Computed values

When Se1 Zn1 (-1% uniaxial strain parallel to [111]) is calculated with DFT (r2SCAN), the cell volume per atom is 22.6 Å3/atom. In the lab, unstrained Se1 Zn1 (F-43m) shows a volume of 22.76 Å³/atom (diffraction).